Simulation summary

(101) CaLa2PtGe2 surface (Pnma) by DFT (r2SCAN) → surface energy 0.7 J/m²
spinel Y2MgTe4 by an optimally tuned hybrid (PBE-based) → tuned share of exact exchange at short range 39.9 %, spread of the Wannier function that it's tuned on 3.17 Å²
Y4Ni2ZnSn (I4/mcm) by DFT (r2SCAN) → volume 24 Å³ per atom
GaSe grown in a hydrogen ambient (10^−2.5 bar, 900 °C, anion share 0.98) with Cd at a doping level of 10^17.4 cm⁻³ by our DFT code (r2SCAN) (remark: in holes, at the solubility limit) → log10 of the doping limit per cm³ 17.52
RbKI2 (Fm-3m) by DFT (r2SCAN) → volume 42 Å³ per atom
thallium(I) carbonate (C2/m) by r2SCAN+rVV10 → net magnetic moment 0.0 μB per atom
cation-first In2PSb/GaSb interface with GaSb under +1.2% strain by HSE06 with PBE spin-orbit shift and PBE potential alignment (remark: positive if it keeps its carrier in the second material) → valence band offset 0.290 eV, conduction band offset -0.503 eV
CAN-type GaPO4 at 365 K and 8 bar, 10% CF4 in N2, emptied to 0.02 bar by VASP (rev-vdW-DF2) → working capacity 0.348 mmol/g
+1.5% strained Pd3Sn/Rh(111) surface at 170 °C by RPBE → lowest exchange energy with the second layer 0.55 eV
0.95 µm, 1×10¹⁵ cm⁻³ doped AlInSb2 layer by VASP (mBJ) → breakdown voltage 27.5 V, log10 of the tunnelling current at breakdown -13.7 A/cm², electrons' drift velocity at breakdown 0.383 10⁷ cm/s, field at which holes ionise 10⁴ times per cm 0.305 MV/cm
KVO3·H2O (Pnma) by DFT (r2SCAN) → electron self-trapping energy 1.01 eV, depth of the self-trapped electron's level 2.17 eV, depth of the level of an electron self-trapped on V 2.17 eV
RuB2 (Pmmn) by r2SCAN+rVV10 → volume 9 Å³ per atom [measured: volume = 8.97 Å³/atom (diffraction)]
rhombohedral cadmium uranate by DFT (r2SCAN) → formation energy -2.6 eV per atom
IrB (P63/mmc), (10-12) surface by DFT-PBE → work function 5.2 eV
Rh(HF2)3 (R-3) by r2SCAN+rVV10 → volume 11 Å³ per atom
ordered CsPt2Cd0.75Zn0.25 (P2/m) by DFT-PBE → net magnetic moment 0.0 μB per atom
SrBNCl2 (R3m) by r2SCAN+rVV10 → computed least direct gap 5.21 eV
TiC on a 2.9 nm/0.4 nm HfO2/SiO2 gate dielectric (3 O-plane N, 4 contact-plane Ga) by our DFT code (PBE) → threshold voltage 0.656 V, log10 of the gate leakage -9.62 A/cm², channel charge 0.785 10¹²/cm², effective work function 4.86 eV, work of separation 4.61 J/m²
Li4TeCl2 (Fddd) by r2SCAN+D4 → density 2.66 g/cm³, energy above competing phases 77 meV/atom
CaBeZnAs2 (P-3m1) by r2SCAN+rVV10 → volume 19 Å³ per atom
Tl2ZnSiO4 (R3) by DFT (r2SCAN) → density 7.83 g/cm³, energy above competing phases 18 meV/atom, cohesive energy 4.56 eV/atom
Nb-doped WSe2 (10^20.6 cm⁻³) grown at 1025 °C with an anion share of 1 by VASP (PBEsol with hybrid band edges) → log10 of the holes per cm³ 20.60, log10 of the solubility per cm³ 20.42, supersaturation 0.105 eV
ordered In0.5Al0.5Se (I4/mcm) by DFT (r2SCAN) → computed band gap 0.0 eV
PrPtP (P63/mmc) by DFT (r2SCAN) → density 9.82 g/cm³, energy above competing phases -98 meV/atom, states at Fermi level 0.38 per eV per atom
Zr3Tl2C2 (R-3m) by DFT (r2SCAN) → density 9.35 g/cm³, energy above competing phases 69 meV/atom, cohesive energy 5.88 eV/atom, states at Fermi level 0.29 per eV per atom
Ru2AuAl3 (P4/mmm) by DFT (r2SCAN) → formation energy -0.7 eV per atom
+2%-strained Pt(111) with a subsurface Rh monolayer by our DFT code (PBE) → lowest exchange energy with the second layer 0.29 eV, height of OH above the scaling line 0.19 eV, overpotential of oxygen reduction 0.775 V, overpotential of hydrogen evolution 0.23 V
LaCu2Ge2 (I4/mmm) by r2SCAN+rVV10 → density 7.65 g/cm³, energy above competing phases -58 meV/atom, cohesive energy 4.74 eV/atom, states at Fermi level 0.28 per eV per atom
tungstenite (tungsten disulfide) (P63/mmc) by DFT (r2SCAN) → electronic permittivity by r2SCAN 9.43 [measured: WS2 (3R, R3m): electronic permittivity = 6.8 (along c, 77 K, derived from reflectance at 0.83 um, liquid-nitrogen temperature)]
ThPt2B2C (I4/mmm), interstitial H by DFT (r2SCAN) → binding energy of one added H atom -0.82 eV, volume that one added H atom takes up 3.4 Å³, change of the cell's net moment with one H atom added 0.00 μB
ScInSb2O8 (C2/c) by DFT (r2SCAN) → binding energy of a hydrogen-like donor 34.10 meV, orbital radius of a hydrogen-like donor 16.1 Å, static permittivity that screens a point charge 13.0
Na2MgAlF7 (Imma) by DFT (r2SCAN) → net magnetic moment 0.0 μB per atom